Simulation summary

Compound  Symmetry  Functional  Remark  Result  observed
beta-SnF2  P212121  DFT-r2SCAN  without LO-TO splitting  highest-frequency Γ mode without LO–TO splitting 454 cm-1  -
Ba1 Br6 Sc1 Tl1  P321  DFT-HSE06  -  calculated E_gap 4.10 eV  -
Ge3 Os2 Y3  Cmcm  DFT-PBE  -  smallest principal value of the plasma frequency tensor 1.73 eV; largest plasma energy ħω_p along any direction 2.56 eV; RMS Fermi velocity v_F,rms 2.88 10⁵ m/s; resistivity × mean free path (ρλ) 35.5 10⁻¹⁶ Ω m²; ρλ along the best axis 24.3 10⁻¹⁶ Ω m²; resistivity–mean free path product along the least favorable axis 47.1 10⁻¹⁶ Ω m²  -
Bi1 La2  I4/mmm  r²SCAN+rVV10  -  formation energy per atom -0.93 eV atom⁻¹  -
O4 Rb3 Ta1  R3m  DFT-r2SCAN  -  mean atomic volume 22.1 Å3/atom  -
CuBS2  I-42d  DFT-r2SCAN  -  ρ_calc 4.09 g/cm^3; formation energy with respect to competing phases -16 meV atom⁻¹; cohesive energy 4.44 eV atom⁻¹  -
Al1 Ge1 Te3  R-3  r²SCAN+D4  -  m*_DOS,e 1.20 m₀; minimum CB to CB+1 separation ΔE_min around the CBM 0.08 eV; electron effective mass in the lightest direction 0.25 m₀; electron effective mass in the heaviest direction 0.99 m₀; splitting between the lowest and next conduction bands at the conduction band minimum 0.24 eV; hole density-of-states effective mass 2.91 m₀  -
H2 Rb3 Sb1 Sn1  R3m  r²SCAN with spin-orbit coupling  -  fraction of the CBM spin texture along a single axis (r2SCAN) 50 %; spin splitting at the bottom of the conduction band with the r2SCAN meta-GGA 0.000 meV; spin splitting at the top of the valence band with the r2SCAN meta-GGA 0.000 meV; CBM Rashba splitting parameter calculated with r²SCAN 0.16 eV Å; Rashba parameter at the VBM (r2SCAN) 0.00 eV Å  -
Bi1 I1 Se1  Cmc2_1  DFT-HSE06  -  calculated minimum direct band gap 2.16 eV  Bi1 I1 Se1 (Pnma): smallest direct gap = 1.39 eV (film, room-temperature photoluminescence peak)
Zr2Ga  I4/mcm  anisotropic Eliashberg theory in PBEsol  -  critical temperature within the anisotropic Migdal–Eliashberg formalism 1.8 K  superconducting temperature = 0.38 K (C16)
B1 MgS  -  DFT-r2SCAN  -  total magnetic moment per atom 0.00 μ_B/atom  -
Ni2AlSi  P21  DFT-r2SCAN  -  calculated E_gap 0.00 eV  -
Co1 Ni3 O6  R3  derived from r²SCAN+U and from harmonic phonons (PBEsol)  -  harmonic volumetric specific heat at 298 K calculated with PBEsol 3.38 MJ/(m³·K)  -
HfBe4Zn  P-6m2  DFT-PBE  -  total magnetic moment per atom 0.00 μ_B/atom  -
Ba1 Cs2 O2  I-42d  DFT-HSE06  -  calculated minimum direct band gap 3.09 eV; ρ_calc 5.26 g/cm^3; formation energy with respect to competing phases 65 meV atom⁻¹  -
Cs2SrPbF6  I4/m  DFT-HSE06  -  calculated minimum direct band gap 6.49 eV  -